Computed values

In the lab, InPO4 (Cmcm) shows a volume of 11.75 Å³/atom (diffraction). Calculations on CrVO4-type indium phosphate (Cmcm) with r²SCAN yield a mean atomic volume of 12 Å3/atom.